Calculated properties

MoN₆Nb₂Ta₂Zr (P6̄) by TPSS (remark: doubtful: it includes the strain energy of another functional's geometry) → ΔE_f -1.14 eV per atom
Co₈Fe₃Pd (P2/m), +1% isotropic strain within the (010) plane by PBEsol → distance from Pd to its farthest first-shell neighbor 2.577 angstrom, ε_zz (z normal to the (010) plane) -1.288 %
AsGa₂In₂P₃ (Cm) by PBEsol → mean atomic volume 23.3 Å^3/atom
Mn₃O₆Te (R3̄), -2.25% isotropic strain within the (112̄0) plane by PET-OMat-S (machine-learned potential) (remark: not the ground state) → mean atomic volume 12.4 Å^3/atom; vs expt.: unstrained Mn3O6Te (R-3): volume = 12.11 Å³/atom (293 K, diffraction)
In4PAs3 (Pc) by MACE-MPA-0 (machine-learned potential) → ΔE_f -0.24 eV per atom
cubic GaN, +0.5% uniaxial strain parallel to [111] by GFN1-xTB (tight binding) → strain-induced change in total energy 0.169 meV per atom, longitudinal stress in uniaxial tension (+) or compression (−) 0.858 GPa
MoPtSe₄ (P2/m) by rVV10 (remark: not the ground state) → electronic DOS in a window of about ±0.2 eV centered on the Fermi energy 0.619 states/eV per atom, electron spin polarization in an energy window around E_F 0.84 %, largest on-site spin moment 0.317 Bohr magnetons
GaS (P6₃mc) by r2SCAN+D3(BJ)-ATM → electron effective mass 0.52 m0
Nb₃Sn₂V₃ (R32), +1.6% isotropic strain within the (0001) plane by WC → mean atomic volume 17.0 Å^3/atom
BaGd (Pm3̄m), +2% isotropic strain within the (001) plane by r2SCAN (remark: doubtful) → electronic DOS in a window of about ±0.2 eV centered on the Fermi energy 1.091 states/eV per atom, electron spin polarization in an energy window around E_F 9.46 %
N₅Ta₂W₃ (P6̄m2) by TPSS → electronic DOS in a window of about ±0.2 eV centered on the Fermi energy 0.352 states/eV per atom
fluorite-type Ga₂Pt (Fm3̄m), -0.8% isotropic strain within the (001) plane by r2SCAN → mean atomic volume 17.4 Å^3/atom; vs expt.: unstrained Ga2Pt (Fm-3m): volume = 17.21 Å³/atom (diffraction)
Al₂AsP (Cm) by HSE06@PBE → calculated minimum direct band gap 2.557 eV
CaO₆PbSnTi (F4̄3m) by PBEsol → theoretical density 6.781 g/cm^3, average nearest-neighbor distance ⟨d_NN⟩ 2.118 angstrom, unit-cell edge length a 7.934 angstrom, mean distance between the titanium site and the 6 closest atoms 1.933 angstrom
Cs₂H₆Pt (Fm3̄m) by GW (G0W0 from PBE) → calculated minimum direct band gap 6.138 eV
InGaPAs (P3m1) by PBEsol → unit-cell edge length a 4.064 angstrom, unit-cell parameter c 20.15 angstrom, theoretical density 5.020 g/cm^3, average nearest-neighbor distance ⟨d_NN⟩ 2.454 angstrom, shortest In–X distance (X in the first shell) 2.515 angstrom, distance from In to its farthest first-shell neighbor 2.635 angstrom
Ru₅Ti₃ (Im3̄m) by SevenNet-l3i5 (machine-learned potential) (remark: without LO-TO splitting) → maximum zone-center phonon frequency (no LO-TO splitting) 249 cm⁻¹
Si₃Sn (P4̄m2) by revPBE → calculated electronic band gap 0.29 eV
Ge₂N₈PbSi₃ (Pm) by MACE-MPA-0 (machine-learned potential) → shear modulus (VRH average) 54.42 GPa, Young's modulus (Voigt–Reuss–Hill average) 143.4 GPa
Ba₃Hf₂O₉Zr (P3̄m1) by r2SCAN → ΔE_f -3.64 eV per atom
C₄HfNbTa₂V₂ (Pm) by AM05 → ΔE_f -0.62 eV per atom
BiGe₂Sb₃Te₈ (Cm), -2.4% uniaxial strain parallel to [100] by PBEsol (remark: doubtful: the gap is so narrow that the bands may be crossed or inverted) → calculated minimum direct band gap 0.125 eV
GeS₂Se₂Sn, 2D sheet, uniaxial strain of -2% parallel to the shortest primitive vector by PBEsol → VBM depth below vacuum 5.58 eV
bcc W by PW91 → calculated electronic band gap 0.00 eV; vs expt.: band gap = 0 eV (a metal, no gap)